Relaxed structures from a DFT study of interstitial Pt in As2Se3 (P21/c)

They can include metastable forms and reference structures, such as a clean host or a free molecule. Learned potentials proposed many of the starting structures, and made any amorphous part.

A periodic cell (As24PtSe36, charge +3, net moment 1 μB), relaxed in HSE06 with forces of up to 0.10 eV/Å left:
61
Lattice="0 9.9959 0 0.1042 0 12.0943 12.9675 0 0.0064" pbc="T T T"
As 3.817 6.646 0.149
As 12.547 6.863 0.107
As 8.091 6.748 0.176
Se 4.425 8.77 1.089
Se 8.678 8.807 1.2
Se 0.323 8.899 1.301
Se 1.994 2.065 1.367
Se 6.176 1.961 1.463
Se 10.548 2.031 1.452
Se 6.482 5.95 1.829
Se 2.327 5.851 1.876
Se 11.089 6.107 1.862
As 5.992 8.024 2.888
As 10.267 8.141 2.866
As 1.894 7.925 2.976
As 4.821 2.993 3.202
As 9.232 3.059 3.193
As 0.298 2.913 3.274
Se 12.866 0.765 4.234
Se 4.208 0.897 4.191
Se 8.653 0.977 4.211
Se 0.384 7.046 4.617
Se 4.608 7.024 4.586
Se 8.964 7.032 4.565
Se 1.928 3.738 4.827
Se 6.385 3.774 4.847
Se 10.979 3.751 4.763
As 2.649 1.7 5.853
As 7.074 1.749 5.881
As 11.387 1.69 5.927
As 10.318 8.217 6.209
As 1.774 8.257 6.23
As 6.003 8.273 6.165
Se 11.002 6.191 7.244
Se 2.495 6.222 7.258
Se 6.42 6.213 7.326
Se 4.039 2.912 7.465
Se 8.425 2.935 7.526
Se 12.785 2.937 7.506
Se 8.74 8.991 7.879
Se 0.218 9.062 7.892
Se 4.521 9.195 7.857
As 4.125 7.047 8.813
As 8.16 6.909 8.899
As 12.569 6.968 8.888
As 2.531 2.032 9.107
As 7.123 1.826 9.224
As 11.4 1.94 9.205
Se 6.297 3.859 10.227
Se 2.098 4.106 10.208
Se 10.912 4.016 10.261
Se 6.841 7.938 10.639
Se 11.216 8.003 10.628
Se 2.431 7.891 10.716
Se 4.101 1.06 10.783
Se 8.712 1.161 10.891
Se 12.966 1.189 11.002
As 9.301 3.221 11.914
As 0.608 3.313 11.937
As 4.843 3.096 11.982
Pt 2.265 9.976 12.089

A periodic cell (As24PtSe36, charge +2), relaxed in HSE06 with forces of up to 0.11 eV/Å left:
61
Lattice="0 9.9959 0 0.1042 0 12.0943 12.9675 0 0.0064" pbc="T T T"
Pt 2.173 9.982 0.021
As 8.239 6.705 0.228
As 12.641 6.863 0.159
As 3.984 6.677 0.271
Se 8.81 8.79 1.223
Se 1.866 2.075 1.293
Se 4.655 8.739 1.26
Se 0.376 8.921 1.306
Se 10.472 2.082 1.438
Se 6.116 1.997 1.482
Se 2.427 5.92 1.95
Se 6.731 5.876 1.93
Se 11.19 6.102 1.919
As 10.381 8.141 2.916
As 1.962 8.005 3.001
As 6.207 7.979 2.952
As 0.26 2.925 3.245
As 4.734 3.009 3.208
As 9.156 3.083 3.194
Se 12.81 0.795 4.225
Se 4.12 0.907 4.179
Se 8.572 0.987 4.187
Se 4.712 7.031 4.621
Se 9.084 7.043 4.628
Se 0.474 7.09 4.659
Se 1.87 3.744 4.829
Se 10.893 3.78 4.764
Se 6.282 3.766 4.884
As 2.577 1.703 5.855
As 6.995 1.724 5.869
As 11.324 1.727 5.917
As 6.088 8.235 6.227
As 10.415 8.237 6.278
As 1.865 8.267 6.287
Se 2.572 6.225 7.309
Se 11.127 6.195 7.262
Se 6.521 6.182 7.379
Se 3.972 2.881 7.478
Se 8.329 2.919 7.517
Se 12.696 2.932 7.527
Se 4.608 9.175 7.919
Se 8.836 8.976 7.958
Se 0.319 9.059 7.96
As 8.258 6.876 8.948
As 4.182 7.046 8.892
As 12.675 6.955 8.935
As 2.488 1.965 9.139
As 7.028 1.823 9.228
As 11.202 1.981 9.197
Se 6.234 3.867 10.227
Se 2.019 4.052 10.184
Se 10.676 4.09 10.208
Se 6.939 7.876 10.705
Se 11.294 7.965 10.662
Se 4.073 1.048 10.832
Se 2.581 7.894 10.84
Se 8.596 1.164 10.92
Se 12.759 1.223 10.884
As 9.176 3.249 11.911
As 0.462 3.288 11.862
As 4.777 3.106 11.983

A periodic cell (As24PtSe36, charge +1, net moment 1 μB), relaxed in HSE06 with forces of up to 0.10 eV/Å left:
61
Lattice="0 9.9959 0 0.1042 0 12.0943 12.9675 0 0.0064" pbc="T T T"
Pt 2.17 9.981 0.021
As 8.228 6.712 0.209
As 12.621 6.839 0.162
As 3.949 6.676 0.262
Se 4.617 8.745 1.247
Se 8.824 8.791 1.203
Se 0.347 8.903 1.265
Se 1.826 2.112 1.379
Se 6.119 1.999 1.488
Se 10.487 2.107 1.471
Se 2.381 5.913 1.938
Se 6.74 5.87 1.922
Se 11.153 6.074 1.916
As 6.187 7.976 2.928
As 10.396 8.135 2.896
As 1.909 8.022 2.956
As 4.745 3.022 3.211
As 0.367 3.053 3.245
As 9.097 3.073 3.208
Se 4.129 0.92 4.179
Se 12.82 0.927 4.196
Se 8.533 0.96 4.188
Se 4.732 7.015 4.615
Se 0.43 7.086 4.62
Se 9.079 7.066 4.614
Se 1.962 3.791 4.875
Se 6.295 3.77 4.892
Se 10.689 3.811 4.865
As 2.613 1.728 5.876
As 6.98 1.716 5.881
As 11.308 1.758 5.903
As 6.104 8.207 6.24
As 1.832 8.238 6.259
As 10.434 8.249 6.26
Se 2.482 6.177 7.262
Se 6.722 6.154 7.279
Se 11.118 6.197 7.252
Se 4.015 2.88 7.515
Se 8.333 2.899 7.53
Se 12.68 2.949 7.528
Se 4.592 9.037 7.948
Se 0.316 9.043 7.958
Se 8.879 9.001 7.954
As 4.078 6.912 8.893
As 8.315 6.889 8.936
As 12.666 6.943 8.934
As 7.017 1.831 9.249
As 2.537 1.943 9.18
As 11.225 1.988 9.216
Se 6.259 3.893 10.228
Se 2.062 4.049 10.201
Se 10.671 4.093 10.222
Se 6.925 7.856 10.672
Se 11.293 7.965 10.658
Se 2.619 7.853 10.758
Se 4.098 1.063 10.872
Se 8.589 1.171 10.941
Se 12.797 1.222 10.896
As 0.494 3.291 11.877
As 9.183 3.251 11.935
As 4.792 3.127 11.982

A periodic cell (As24PtSe36), relaxed in HSE06 with forces of up to 0.14 eV/Å left:
61
Lattice="0 9.9959 0 0.1042 0 12.0943 12.9675 0 0.0064" pbc="T T T"
As 12.563 6.942 0.134
As 3.799 6.794 0.177
Pt 7.597 4.508 0.942
Se 8.541 8.432 1.232
Se 0.156 8.963 1.229
Se 4.529 8.788 1.252
Se 6.254 2.24 1.42
Se 10.616 2.042 1.539
Se 1.909 2.187 1.477
Se 11.098 6.016 1.845
Se 2.197 6.04 1.852
Se 5.838 5.596 2.113
As 10.284 8.046 2.835
As 5.999 7.838 2.933
As 1.726 8.153 2.87
As 9.156 3.066 3.213
As 0.557 3.183 3.234
As 4.802 3.063 3.267
Se 4.28 0.89 4.199
Se 8.616 0.923 4.185
Se 12.91 1.064 4.19
Se 9.041 6.998 4.626
Se 0.335 7.161 4.593
Se 4.452 7.138 4.697
Se 6.463 3.742 4.858
Se 2.16 3.848 4.9
Se 10.678 3.867 4.915
As 7.051 1.665 5.877
As 2.759 1.755 5.88
As 11.378 1.819 5.905
As 10.39 8.241 6.22
As 1.738 8.327 6.211
As 5.953 8.254 6.228
Se 6.571 6.174 7.204
Se 11.161 6.235 7.253
Se 2.326 6.283 7.282
Se 8.42 2.837 7.527
Se 4.155 2.899 7.524
Se 12.746 2.999 7.557
Se 8.793 8.978 7.881
Se 0.22 9.19 7.897
Se 4.521 9.118 7.978
As 8.247 6.825 8.799
As 12.658 7.098 8.932
As 3.89 7.029 8.959
As 7.044 1.794 9.231
As 2.707 1.946 9.225
As 11.376 1.984 9.274
Se 6.387 3.933 10.066
Se 2.177 4.086 10.195
Se 10.696 4.099 10.243
Se 11.258 8.116 10.618
Se 6.986 7.589 10.68
Se 2.537 8.083 10.663
Se 4.214 1.161 10.938
Se 8.593 1.104 10.969
Se 12.95 1.279 10.95
As 4.872 3.273 11.826
As 0.646 3.348 11.922
As 9.355 3.107 11.976
As 8.71 6.431 12.021

A periodic cell (As24PtSe36, charge -1, net moment 1 μB), relaxed in HSE06:
61
Lattice="0 9.9959 0 0.1042 0 12.0943 12.9675 0 0.0064" pbc="T T T"
As 12.546 6.93 0.115
As 3.797 6.782 0.183
Pt 7.656 4.457 0.979
Se 8.528 8.415 1.21
Se 0.154 8.961 1.199
Se 4.521 8.777 1.259
Se 6.295 2.238 1.429
Se 1.897 2.166 1.458
Se 10.591 1.937 1.646
Se 11.086 6.009 1.833
Se 2.187 6.028 1.852
Se 5.836 5.578 2.107
As 10.262 8.044 2.817
As 5.995 7.816 2.937
As 1.707 8.146 2.855
As 0.541 3.137 3.217
As 4.796 3.047 3.258
As 9.17 2.995 3.254
Se 4.282 0.873 4.204
Se 12.936 1.014 4.188
Se 8.588 0.871 4.288
Se 9.031 6.986 4.612
Se 0.311 7.163 4.583
Se 4.447 7.137 4.709
Se 6.425 3.734 4.875
Se 2.152 3.831 4.873
Se 10.715 3.835 4.929
As 2.748 1.747 5.879
As 7.009 1.669 5.93
As 11.441 1.8 5.922
As 1.702 8.335 6.212
As 5.952 8.259 6.233
As 10.362 8.277 6.191
Se 6.585 6.179 7.203
Se 11.095 6.255 7.238
Se 2.303 6.287 7.28
Se 4.127 2.911 7.528
Se 8.395 2.864 7.537
Se 12.87 3.007 7.48
Se 8.78 8.998 7.874
Se 0.172 9.17 7.884
Se 4.516 9.114 7.985
As 8.264 6.831 8.804
As 12.604 7.052 8.923
As 3.881 7.02 8.951
As 2.699 1.951 9.246
As 11.391 2.216 9.231
As 7.042 1.805 9.256
Se 6.367 3.949 10.077
Se 10.923 4.38 10.107
Se 2.181 4.096 10.207
Se 11.247 8.123 10.616
Se 6.988 7.543 10.691
Se 2.531 8.065 10.663
Se 4.226 1.166 10.946
Se 12.891 1.343 10.918
Se 8.572 1.121 10.964
As 4.891 3.273 11.849
As 0.624 3.369 11.924
As 9.478 3.123 11.987
As 8.731 6.378 12.032

A periodic cell (As24PtSe36, charge -2), relaxed in HSE06:
61
Lattice="0 9.9959 0 0.1042 0 12.0943 12.9675 0 0.0064" pbc="T T T"
As 12.553 6.995 0.115
As 3.801 6.761 0.195
Pt 7.689 4.327 0.984
Se 8.467 8.304 1.205
Se 0.16 9.03 1.209
Se 4.563 8.742 1.27
Se 6.26 2.159 1.442
Se 1.929 2.155 1.456
Se 10.532 1.916 1.556
Se 11.092 6.043 1.827
Se 2.182 6.05 1.87
Se 5.855 5.51 2.086
As 10.219 8.06 2.811
As 6.015 7.734 2.948
As 1.708 8.184 2.854
As 9.126 2.955 3.189
As 0.569 3.128 3.193
As 4.789 3.022 3.261
Se 4.26 0.855 4.229
Se 12.948 1.024 4.197
Se 8.568 0.837 4.285
Se 9.033 6.995 4.629
Se 0.292 7.212 4.568
Se 4.436 7.097 4.72
Se 6.426 3.704 4.881
Se 2.164 3.841 4.857
Se 10.68 3.818 4.868
As 6.999 1.635 5.935
As 2.729 1.762 5.888
As 11.457 1.832 5.93
As 5.949 8.219 6.234
As 10.355 8.313 6.204
As 1.667 8.396 6.213
Se 6.588 6.14 7.206
Se 11.136 6.298 7.204
Se 2.244 6.321 7.273
Se 12.889 3.101 7.424
Se 4.127 2.919 7.524
Se 8.385 2.745 7.594
Se 0.137 9.292 7.817
Se 8.769 8.961 7.918
Se 4.517 9.089 7.983
As 8.286 6.764 8.805
As 3.852 6.997 8.934
As 12.631 7.09 8.914
As 2.681 1.989 9.247
As 6.934 1.696 9.268
As 11.417 2.649 9.321
Se 6.338 3.88 10.061
Se 2.275 4.143 10.226
Se 11.487 4.819 10.218
Se 11.265 8.187 10.611
Se 7.001 7.384 10.706
Se 2.538 8.049 10.67
Se 4.183 1.137 10.944
Se 12.884 1.482 10.885
Se 8.241 0.936 11.09
As 9.418 2.957 11.846
As 4.878 3.234 11.858
As 0.661 3.467 11.929
As 8.809 6.245 12.055

A periodic cell (As24PtSe36, charge -4), relaxed in HSE06 with forces of up to 0.11 eV/Å left:
61
Lattice="0 9.9959 0 0.1042 0 12.0943 12.9675 0 0.0064" pbc="T T T"
As 3.928 6.679 0.086
As 12.327 6.791 0.079
As 8.003 6.649 0.159
Se 8.66 8.748 1.134
Se 0.156 8.762 1.149
Se 4.438 8.736 1.175
Se 6.451 2.055 1.325
Se 1.769 1.98 1.425
Se 10.508 2.171 1.499
Se 2.308 5.832 1.696
Se 10.879 5.973 1.841
Se 6.517 5.794 1.913
As 1.774 7.923 2.792
As 10.252 8.089 2.794
As 6.011 8 2.857
As 4.927 2.798 3.113
As 0.591 3.036 3.249
As 9.014 3.16 3.183
Se 5.095 0.539 4.075
Se 8.63 0.987 4.178
Se 12.694 1.03 4.247
Se 0.399 6.92 4.49
Se 8.887 7.13 4.543
Se 4.547 7.175 4.611
Se 6.345 3.808 4.709
Se 2.373 3.316 4.814
Se 10.575 3.998 4.823
Pt 3.264 9.347 5.187
As 7.012 1.578 5.866
As 11.165 1.964 5.92
As 2.2 1.276 6.137
As 10.207 8.527 6.123
As 1.595 7.961 6.319
As 6.401 8.382 6.275
Se 2.807 5.966 7.066
Se 10.944 6.516 7.206
Se 6.822 6.075 7.283
Se 8.464 3.012 7.429
Se 3.994 2.443 7.46
Se 12.564 3.189 7.493
Se 8.459 9.25 7.612
Se 12.365 9.778 7.907
Se 4.829 8.965 8.035
As 4.225 6.761 8.803
As 12.443 7.597 8.768
As 8.252 6.788 8.957
As 7.153 2.024 9.158
As 11.236 2.084 9.212
As 2.69 1.773 9.341
Se 2.141 3.958 10.213
Se 6.522 4.111 10.182
Se 10.836 4.257 10.347
Se 2.696 7.772 10.477
Se 6.787 7.824 10.618
Se 10.981 8.039 10.694
Se 8.723 1.273 10.843
Se 4.366 1.147 10.946
Se 12.778 1.254 10.882
As 5.079 3.211 11.924
As 0.55 3.257 11.917
As 9.268 3.342 11.926

A periodic cell (As24PtSe36, charge -3, net moment 1 μB), relaxed in HSE06:
61
Lattice="0 9.9959 0 0.1042 0 12.0943 12.9675 0 0.0064" pbc="T T T"
As 3.791 6.718 0.11
As 8.056 6.774 0.119
As 12.375 6.706 0.169
Se 4.376 8.813 1.127
Se 8.739 8.82 1.165
Se 12.972 8.794 1.185
Se 10.501 2.081 1.447
Pt 2.732 3.393 1.393
Se 6.2 2.083 1.453
Se 2.381 5.863 1.821
Se 6.525 5.981 1.83
Se 1.886 1.119 1.935
Se 10.814 5.895 1.853
As 10.279 8.014 2.846
As 5.926 8.089 2.808
As 1.569 8.227 2.898
As 4.705 2.869 3.123
As 0.48 2.483 3.209
As 9.183 3.054 3.214
Se 8.561 0.975 4.221
Se 4.383 0.783 4.357
Se 4.562 7.081 4.539
Se 12.672 0.62 4.604
Se 0.243 7.019 4.553
Se 8.858 7.058 4.567
Se 10.835 3.767 4.828
Se 6.336 3.88 4.787
Se 1.941 3.546 4.871
As 7.039 1.899 5.888
As 2.797 1.636 5.976
As 11.197 1.77 6.112
As 1.555 8.272 6.148
As 5.966 8.299 6.144
As 10.259 8.236 6.203
Se 2.276 6.218 7.151
Se 6.562 6.233 7.189
Se 10.884 6.161 7.243
Se 4.172 2.984 7.437
Se 8.519 3.123 7.377
Se 12.742 2.947 7.607
Se 8.738 9.098 7.821
Se 13.016 9.033 7.916
Se 4.433 9.083 7.86
As 3.84 6.957 8.833
As 8.141 6.869 8.874
As 12.464 6.913 8.897
As 2.777 2.013 9.19
As 7.072 2.44 9.197
As 11.589 2.001 9.511
Se 2.274 4.233 9.947
Se 6.862 4.587 10.123
Se 10.813 4.121 10.315
Se 2.449 7.891 10.589
Se 11.104 7.92 10.634
Se 6.816 7.983 10.591
Se 4.316 1.22 10.812
Se 8.524 1.364 10.839
Se 0.323 1.498 11.135
As 9.215 3.336 11.949
As 0.994 3.69 11.924
As 4.807 3.251 12.024

A periodic cell (As24PtSe36, charge +4), relaxed in DD-RSH-CAM with forces of up to 0.11 eV/Å left:
61
Lattice="0 9.9959 0 0.1042 0 12.0943 12.9675 0 0.0064" pbc="T T T"
As 3.719 6.62 0.065
As 12.53 6.854 0.107
As 8.025 6.787 0.176
Se 4.28 8.796 0.943
Se 8.628 8.828 1.218
Se 0.331 8.874 1.326
Se 2.075 2.039 1.439
Se 6.193 1.968 1.456
Se 10.565 1.997 1.472
Se 6.307 6.065 1.775
Se 2.31 5.811 1.854
Se 11.062 6.116 1.858
As 5.873 8.101 2.887
As 10.227 8.144 2.864
As 1.892 7.872 2.986
As 4.844 3.002 3.203
As 9.261 3.043 3.207
As 0.28 2.916 3.307
Se 12.885 0.741 4.229
Se 4.232 0.909 4.202
Se 8.668 0.971 4.23
Se 0.374 7.026 4.625
Se 8.92 7.037 4.559
Se 4.587 7.061 4.599
Se 1.922 3.743 4.844
Se 11.028 3.721 4.775
Se 6.42 3.793 4.829
As 11.396 1.629 5.919
As 2.659 1.703 5.851
As 7.092 1.775 5.89
As 10.301 8.195 6.2
As 1.766 8.25 6.232
As 5.993 8.335 6.176
Se 2.5 6.21 7.242
Se 6.375 6.245 7.314
Se 10.963 6.173 7.261
Se 4.049 2.927 7.458
Se 8.467 2.935 7.533
Se 12.809 2.899 7.494
Se 8.727 9 7.86
Se 0.196 9.051 7.882
Se 4.499 9.218 7.864
As 4.138 7.043 8.78
As 8.132 6.93 8.886
As 12.544 6.96 8.884
As 2.533 2.081 9.098
As 7.162 1.825 9.226
As 11.518 1.864 9.206
Se 6.319 3.85 10.23
Se 2.116 4.141 10.23
Se 11.09 3.903 10.316
Se 2.352 7.912 10.646
Se 6.823 7.977 10.617
Se 11.2 7.996 10.633
Se 4.098 1.081 10.758
Se 8.761 1.146 10.874
Se 0.142 1.16 11.14
As 9.366 3.189 11.911
As 4.857 3.105 11.983
As 0.709 3.333 12.022
Pt 2.266 9.976 12.087

A periodic cell (As24PtSe36, charge +3, net moment 1 μB), relaxed in DD-RSH-CAM:
61
Lattice="0 9.9959 0 0.1042 0 12.0943 12.9675 0 0.0064" pbc="T T T"
As 12.548 6.865 0.109
As 3.821 6.647 0.152
As 8.092 6.75 0.176
Se 4.433 8.768 1.094
Se 8.678 8.808 1.202
Se 0.322 8.899 1.302
Se 1.988 2.066 1.365
Se 6.175 1.96 1.462
Se 10.547 2.03 1.451
Se 6.486 5.949 1.832
Se 2.328 5.851 1.876
Se 11.089 6.108 1.862
As 5.994 8.023 2.889
As 10.266 8.141 2.867
As 1.892 7.925 2.975
As 4.822 2.993 3.201
As 9.233 3.06 3.191
As 0.3 2.915 3.273
Se 12.867 0.768 4.232
Se 4.206 0.899 4.191
Se 8.653 0.978 4.211
Se 0.384 7.045 4.616
Se 4.61 7.023 4.587
Se 8.966 7.03 4.566
Se 1.929 3.74 4.827
Se 6.384 3.775 4.846
Se 10.979 3.753 4.761
As 2.65 1.703 5.852
As 11.387 1.692 5.924
As 7.073 1.75 5.88
As 10.318 8.216 6.21
As 1.774 8.255 6.23
As 6.003 8.271 6.168
Se 11.003 6.19 7.245
Se 2.494 6.219 7.258
Se 6.42 6.212 7.328
Se 4.039 2.913 7.466
Se 8.424 2.937 7.525
Se 12.783 2.938 7.505
Se 8.74 8.989 7.879
Se 0.219 9.06 7.892
Se 4.52 9.191 7.859
As 4.123 7.044 8.813
As 8.159 6.908 8.901
As 12.568 6.968 8.889
As 2.532 2.032 9.108
As 7.124 1.825 9.224
As 11.398 1.941 9.203
Se 6.297 3.858 10.227
Se 2.097 4.106 10.208
Se 10.908 4.016 10.259
Se 6.842 7.939 10.64
Se 11.217 8.004 10.629
Se 2.437 7.891 10.718
Se 4.102 1.06 10.782
Se 8.712 1.16 10.889
Se 12.958 1.191 10.997
As 9.299 3.22 11.913
As 0.604 3.312 11.934
As 4.842 3.095 11.981
Pt 2.265 9.976 12.089

A periodic cell (As24PtSe36, charge +2), relaxed in DD-RSH-CAM with forces of up to 0.11 eV/Å left:
61
Lattice="0 9.9959 0 0.1042 0 12.0943 12.9675 0 0.0064" pbc="T T T"
Pt 2.173 9.982 0.021
As 8.239 6.707 0.229
As 12.643 6.865 0.162
As 3.985 6.678 0.271
Se 8.81 8.792 1.224
Se 1.86 2.075 1.294
Se 4.661 8.736 1.262
Se 0.378 8.92 1.309
Se 10.47 2.081 1.438
Se 6.114 1.996 1.48
Se 6.734 5.877 1.933
Se 11.19 6.103 1.919
Se 2.428 5.92 1.951
As 10.381 8.141 2.916
As 1.961 8.004 3.002
As 6.207 7.979 2.953
As 0.262 2.928 3.245
As 4.734 3.009 3.207
As 9.156 3.084 3.192
Se 12.81 0.798 4.223
Se 4.118 0.909 4.178
Se 8.572 0.989 4.187
Se 4.715 7.029 4.623
Se 9.085 7.043 4.628
Se 0.473 7.089 4.659
Se 1.871 3.747 4.829
Se 10.892 3.782 4.763
Se 6.282 3.767 4.883
As 2.577 1.706 5.853
As 6.995 1.726 5.868
As 11.324 1.729 5.913
As 6.089 8.233 6.231
As 10.415 8.236 6.279
As 1.865 8.264 6.288
Se 2.571 6.222 7.309
Se 11.127 6.194 7.263
Se 6.522 6.181 7.381
Se 3.973 2.882 7.478
Se 8.328 2.919 7.517
Se 12.693 2.933 7.525
Se 4.608 9.171 7.921
Se 8.836 8.973 7.958
Se 0.32 9.057 7.961
As 4.18 7.043 8.892
As 12.675 6.955 8.936
As 8.258 6.875 8.95
As 2.489 1.966 9.137
As 7.028 1.823 9.228
As 11.201 1.982 9.195
Se 6.234 3.866 10.227
Se 2.017 4.051 10.183
Se 10.673 4.09 10.205
Se 6.941 7.876 10.705
Se 11.296 7.966 10.664
Se 4.071 1.049 10.829
Se 2.587 7.893 10.839
Se 8.597 1.163 10.919
Se 12.753 1.226 10.883
As 9.175 3.247 11.909
As 0.461 3.288 11.862
As 4.775 3.104 11.98

A periodic cell (As24PtSe36, charge +1, net moment 1 μB), relaxed in DD-RSH-CAM with forces of up to 0.11 eV/Å left:
61
Lattice="0 9.9959 0 0.1042 0 12.0943 12.9675 0 0.0064" pbc="T T T"
Pt 2.17 9.981 0.021
As 8.229 6.715 0.21
As 12.616 6.837 0.169
As 3.951 6.673 0.262
Se 4.622 8.739 1.247
Se 8.824 8.792 1.205
Se 0.34 8.895 1.27
Se 1.822 2.123 1.384
Se 6.118 1.999 1.485
Se 10.484 2.105 1.471
Se 2.383 5.913 1.939
Se 6.743 5.872 1.925
Se 11.145 6.069 1.917
As 6.186 7.977 2.929
As 10.395 8.132 2.896
As 1.903 8.02 2.956
As 4.747 3.023 3.21
As 0.368 3.051 3.24
As 9.098 3.073 3.207
Se 4.129 0.922 4.177
Se 12.819 0.927 4.194
Se 8.533 0.961 4.188
Se 4.734 7.014 4.617
Se 0.43 7.083 4.623
Se 9.078 7.065 4.615
Se 1.961 3.791 4.872
Se 6.296 3.771 4.891
Se 10.691 3.813 4.862
As 2.614 1.731 5.874
As 6.98 1.718 5.88
As 11.309 1.76 5.9
As 6.104 8.204 6.244
As 1.831 8.235 6.261
As 10.432 8.247 6.261
Se 2.483 6.176 7.265
Se 6.721 6.152 7.282
Se 11.117 6.196 7.253
Se 4.014 2.882 7.513
Se 8.334 2.9 7.529
Se 12.678 2.951 7.526
Se 4.593 9.037 7.95
Se 0.316 9.041 7.959
Se 8.879 8.999 7.955
As 4.077 6.913 8.897
As 8.314 6.889 8.937
As 12.665 6.942 8.935
As 7.018 1.833 9.248
As 2.542 1.944 9.18
As 11.226 1.988 9.215
Se 6.267 3.898 10.226
Se 2.061 4.049 10.2
Se 10.668 4.092 10.219
Se 6.927 7.858 10.673
Se 11.293 7.965 10.66
Se 2.623 7.842 10.754
Se 4.105 1.071 10.868
Se 8.588 1.17 10.939
Se 12.792 1.227 10.896
As 9.183 3.249 11.934
As 0.492 3.293 11.877
As 4.797 3.128 11.975

A periodic cell (As24PtSe36), relaxed in DD-RSH-CAM with forces of up to 0.14 eV/Å left:
61
Lattice="0 9.9959 0 0.1042 0 12.0943 12.9675 0 0.0064" pbc="T T T"
As 12.564 6.944 0.135
As 3.802 6.793 0.18
Pt 7.6 4.519 0.939
Se 8.54 8.434 1.232
Se 0.155 8.964 1.231
Se 4.527 8.788 1.254
Se 6.249 2.232 1.421
Se 10.614 2.041 1.536
Se 1.908 2.186 1.476
Se 11.095 6.018 1.842
Se 2.196 6.041 1.852
Se 5.84 5.599 2.109
As 10.281 8.045 2.836
As 5.996 7.835 2.934
As 1.725 8.153 2.87
As 9.159 3.06 3.217
As 0.559 3.185 3.233
As 4.805 3.066 3.263
Se 4.28 0.894 4.198
Se 8.618 0.922 4.188
Se 12.91 1.066 4.189
Se 9.043 6.997 4.627
Se 0.336 7.16 4.593
Se 4.452 7.136 4.699
Se 6.464 3.744 4.857
Se 2.159 3.85 4.899
Se 10.677 3.865 4.915
As 7.049 1.668 5.876
As 2.759 1.757 5.879
As 11.38 1.819 5.905
As 10.392 8.239 6.222
As 1.739 8.325 6.212
As 5.952 8.253 6.23
Se 6.571 6.174 7.205
Se 11.16 6.233 7.254
Se 2.325 6.282 7.285
Se 8.419 2.838 7.525
Se 4.154 2.9 7.524
Se 12.745 3 7.557
Se 8.794 8.976 7.881
Se 0.221 9.188 7.898
Se 4.521 9.117 7.979
As 8.246 6.825 8.8
As 12.657 7.098 8.932
As 3.888 7.029 8.96
As 7.045 1.794 9.229
As 2.708 1.945 9.225
As 11.378 1.982 9.273
Se 6.385 3.93 10.065
Se 2.176 4.083 10.194
Se 10.696 4.096 10.243
Se 11.261 8.118 10.618
Se 6.987 7.591 10.681
Se 2.539 8.084 10.665
Se 4.214 1.159 10.937
Se 12.951 1.276 10.949
Se 8.594 1.107 10.968
As 4.873 3.269 11.826
As 0.646 3.346 11.921
As 9.356 3.107 11.974
As 8.709 6.439 12.021

A periodic cell (As24PtSe36, charge -1, net moment 1 μB), relaxed in DD-RSH-CAM:
61
Lattice="0 9.9959 0 0.1042 0 12.0943 12.9675 0 0.0064" pbc="T T T"
As 12.547 6.933 0.116
As 3.799 6.781 0.185
Pt 7.66 4.468 0.973
Se 8.526 8.419 1.212
Se 0.152 8.962 1.202
Se 4.519 8.777 1.262
Se 6.289 2.23 1.43
Se 1.896 2.165 1.458
Se 10.592 1.939 1.642
Se 11.083 6.01 1.832
Se 2.187 6.029 1.853
Se 5.839 5.582 2.1
As 10.259 8.043 2.819
As 5.992 7.814 2.939
As 1.706 8.146 2.856
As 0.543 3.139 3.217
As 4.801 3.05 3.253
As 9.174 2.988 3.257
Se 4.282 0.878 4.203
Se 12.935 1.017 4.187
Se 8.594 0.867 4.294
Se 9.033 6.984 4.614
Se 0.311 7.162 4.583
Se 4.448 7.132 4.711
Se 6.428 3.735 4.873
Se 2.151 3.833 4.873
Se 10.714 3.834 4.927
As 2.748 1.75 5.877
As 7.009 1.67 5.929
As 11.442 1.801 5.922
As 1.7 8.334 6.213
As 5.951 8.256 6.234
As 10.364 8.275 6.193
Se 6.586 6.178 7.204
Se 11.092 6.252 7.242
Se 2.301 6.287 7.282
Se 4.126 2.913 7.527
Se 8.392 2.866 7.535
Se 12.868 3.01 7.481
Se 8.78 8.996 7.873
Se 0.168 9.167 7.882
Se 4.516 9.112 7.985
As 8.263 6.831 8.804
As 12.602 7.048 8.924
As 3.878 7.019 8.953
As 2.701 1.949 9.245
As 11.393 2.213 9.23
As 7.043 1.807 9.256
Se 6.364 3.948 10.077
Se 10.917 4.376 10.109
Se 2.18 4.093 10.205
Se 11.25 8.125 10.617
Se 6.989 7.548 10.691
Se 2.533 8.066 10.665
Se 4.226 1.164 10.945
Se 12.892 1.341 10.917
Se 8.576 1.127 10.964
As 4.891 3.268 11.85
As 0.626 3.366 11.923
As 9.483 3.124 11.984
As 8.731 6.389 12.031
